CuCoSe4 [P2/m] by DFT-r2SCAN -> volume 19.4 Å^3/atom
SrAu2GaAl [P4/nmm] by DFT-r2SCAN -> volume 21.3 Å^3/atom
HfTi2AuN [P4/mmm] by DFT-r2SCAN -> volume 15.0 Å^3/atom
C8H4N2 [P21/c] by r2SCAN+rVV10 -> volume 10.8 Å^3/atom; vs observed: volume 11.77 Å³/atom (293 K, diffraction)